ThAu2Al2 (No. 139) by r2SCAN => mean atomic volume 20.4 Å³ per atom
BaTiPoO6 (No. 149) by HSE06 => mean atomic volume 15.9 Å³ per atom
PtCuBe4 (No. 22) by r2SCAN => mean atomic volume 9.9 Å³ per atom
HgNb3S6 (P-6m2) by PBEsol => mean atomic volume 19.1 Å³ per atom
LaY (Fd-3m) by r2SCAN => mean atomic volume 34.9 Å³ per atom
Ti2NH (R-3m) by r2SCAN => mean atomic volume 9.4 Å³ per atom
LaB2C2 (No. 140) by r2SCAN => mean atomic volume 11.6 Å³ per atom [experiment: LaB2C2 (P4/mbm): volume 11.55 Å³/atom (diffraction)]
NaW2O2Br6 (Immm) by r2SCAN+rVV10 => mean atomic volume 23.1 Å³ per atom